First-principles data

Within HSE, the (100) surface of In4GaAs2Sb3 [Imm2] (8.9 Å film) is found to have a calculated smallest direct gap of 1.225 eV. Within HISS, the (100) surface of Ga5P2As2Sb [C2] (8.9 Å film) is found to have a calculated smallest direct gap of 1.589 eV. Within LDA, MgCdS2 [Pmc21] is found to have a calculated smallest direct gap of 1.956 eV. Within HSE, BiGaO3 [P21/c] is found to have a calculated smallest direct gap of 4.337 eV. Within HSE, the (100) face of Fr4OCl2 [I4/mmm] (11.6 Å thick film) is found to have a calculated smallest direct gap of 1.583 eV. OsAl2 [I4/mmm] was studied in HSE, where its calculated smallest direct gap equals 2.094 eV. The (100) face of TiGeO4 [I-4m2] (7.4 Å thick film) was studied in HSE, where its calculated smallest direct gap equals 4.967 eV. Within HSE, the (010) surface of Zn3Se2Te [Cc] (12.3 Å film) is found to have a calculated smallest direct gap of 2.559 eV. A 2D sheet of LiInI4O12 [P-1] (1 monolayer) was studied in GW (G0W0 from r2SCAN), where its calculated smallest direct gap equals 6.095 eV. In experiments on bulk LiInI4O12 (P-1), the band gap is 4.27 eV (optical diffuse reflectance). Within HSE, the (10-10) surface of Pb3CdS2Se2 [R-3m] (3.6 Å film) is found to have a calculated smallest direct gap of 0.746 eV. Within HSE03+SOC, pseudo-scheelite CsO4I is found to have a calculated smallest direct gap of 4.557 eV. MgPbSe2 [C2/m] was studied in HSE12, where its calculated smallest direct gap equals 1.914 eV. Within HSEsol, a 2D sheet of ZrSnSe4 [P2/c] (thickness of 2 layers) is found to have a calculated smallest direct gap of 1.217 eV. Within HSE, Sr8N4O [F-43m] is found to have a calculated smallest direct gap of 1.023 eV and a hole mass (harmonic mean over directions) of 0.698 m_e. Within HSE, the (11-20) surface of Zn4S3Te [R3m] (9.8 Å film) is found to have a calculated smallest direct gap of 2.497 eV. Within HSE, Pb2SnS3 [Pmmn] is found to have a calculated smallest direct gap of 1.256 eV. The (11-20) face of SrGa2Si2 [P-3m1] (4.2 Å thick film) was studied in HSE, where its calculated smallest direct gap equals 1.153 eV. Within GGA-PBEsol, the (010) face of yttrium zirconate [C2/m] (9.4 Å thick film) is found to have a calculated smallest direct gap of 3.855 eV. Within HSEsol, a sheet of GeAs2 [Pbam] (1 layer) is found to have a calculated smallest direct gap of 1.782 eV. When bulk GeAs2 (Pbam) is measured, the band gap is 1.06 eV. The (11-20) face of AlBN2 [R3m] (7.1 Å thick film) was studied in GW (G0W0 from r2SCAN), where its calculated smallest direct gap equals 4.322 eV. A (11-20) film of YTlGeBr6 (about 14 Å thick (on the ordered crystal's own axes), with I for the outermost Br) was studied in HSE, where its calculated smallest direct gap equals 3.863 eV. Within HSE12s, InPS2Se2 [C2] is found to have a calculated smallest direct gap of 3.013 eV. Within HSE, the (110) face of ordered Ge0.75Si0.25 [I-42d] (H-passivated thin film, t = 4.0 Å) is found to have a calculated smallest direct gap of 2.793 eV and a surface energy relative to the bulk and H2 molecules of 0.233 J/m². The (100) face of LiSrBi [Pnma] (12.1 Å thick film) was studied in HSEsol (remark: doubtful: the cells may differ in a second way, such as a distortion that only some of them made, so their differences needn't come from the stated change), where its calculated smallest direct gap equals 0.906 eV. Within HSE, the (100) face of Tl2HSBr [P21/m] (12.0 Å thick film) is found to have a calculated smallest direct gap of 2.925 eV. A 2D sheet of ordered Sb2S0.5Te2.5 [C2/m] (thickness of 2 layers) was studied in LDA, where its calculated smallest direct gap equals 0.409 eV. A (10-10) thin film of AlSiO3 (thickness: approx. 8 Å, indexing: ordered cell, substitution: Te for outermost O) was studied in HSE, where its calculated smallest direct gap equals 1.799 eV. Within HSE, ordered Hg0.4Zn0.6Se [Imm2] is found to have a calculated smallest direct gap of 1.096 eV. Within HISS, the (110) face of AuAlS2 [P2/c] (15.7 Å thick film) is found to have a calculated smallest direct gap of 2.223 eV. Within WC, the (0001) surface of Sn [P63/mmc] (7.6 Å film, hydrogen-capped) is found to have a calculated smallest direct gap of 0.255 eV. In experiments on bulk Sn (α, Fd-3m), the band gap is 0.0 eV (0 K). Within HSEsol, the (001) face of calcium peroxide [Immm] (13.7 Å thick film) is found to have a calculated smallest direct gap of 4.111 eV. Within HISS, ordered Cs0.5Li0.5Cl [P4/nmm] is found to have a calculated smallest direct gap of 7.257 eV.